At the r²SCAN level, Ca₈Ni₃Pt (Pm) (under uniaxial strain of -0.8% in the [001] direction) shows a cell volume per atom of 29.2 Å3/atom.
At the PET-OMat-S (machine-learned potential) level, DyPd₅Ge₂ (Immm) shows a cell volume per atom of 17.4 Å3/atom.
According to PBEsol, Na₃Ba₃As₂Bi (P6̄2m) (pressure: 4.5 GPa) has a cell volume per atom of 28.0 Å3/atom.
Experiment gives VSi2 (P6222) a volume of 12.82 Å³/atom (diffraction). At the PBEsol level, C40 VSi2 (P6222) shows a cell volume per atom of 12.4 Å3/atom.
Experiment gives SrCO3 (Pnma) a volume of 12.95 Å³/atom (diffraction). At the CHGNet 0.3.0 (machine-learned potential) level, SrCO₃ (R32) shows a cell volume per atom of 15.0 Å3/atom.
According to vdW-DF2, Cr2Ni2C (R-3m) has a cell volume per atom of 11.1 Å3/atom.
According to PET-OMat-S (machine-learned potential), beta-RbCrCl₃ has a cell volume per atom of 28.3 Å3/atom.
According to rev-vdW-DF2, Hf₂TiSe₆ (C2/m) has a cell volume per atom of 23.8 Å3/atom.